Simulation summary

ZrTiPd₂Si₄ [Pm], (100)-plane biaxial strain: -2% | DFT-r2SCAN | volume: 15.5 Å³ per atom
Ba₂TiSnO₆ [P4/mmm] | MACE-MPA-0 (machine-learned potential) | volume: 13.8 Å³ per atom
yttrium orthoniobate (YNbO₄) [P2/c], Pc starting geometry | DFT-PBEsol | density: 5.662 g/cm³ | mean distance to the nearest neighbour: 1.967 Å | lattice constant a: 5.090 Å | lattice constant b: 5.395 Å | lattice constant c: 5.281 Å | β of the conventional cell: 96.10 ° [measured: YNbO4 (C2/c): density = 5.52 g/cm³]
LiLaTi2O6 [Pmm2] | DFT-HSE06 | calculated band gap: 3.58 eV
B2 MnZn [Pm3̄m], (001)-plane biaxial strain: -1.6% | DFT-PBE | volume: 13.8 Å³ per atom [measured: unstrained MnZn (Pm-3m): volume = 14.47 Å³/atom (diffraction)]
KLiHI [P4mm], (100)-plane biaxial strain: +1.5% | PBE+D3(BJ) | volume: 26.9 Å³ per atom
In₄P₂AsSb [Pm] | mBJ (remark: doubtful: the gap is so narrow that the bands may be inverted) | mean electron effective mass: 0.05 electron masses
RuNiSi₄ [R3̄m], 4 GPa | DFT (LDA) | density of states within about 0.2 eV of the Fermi level: 0.340 states/eV per atom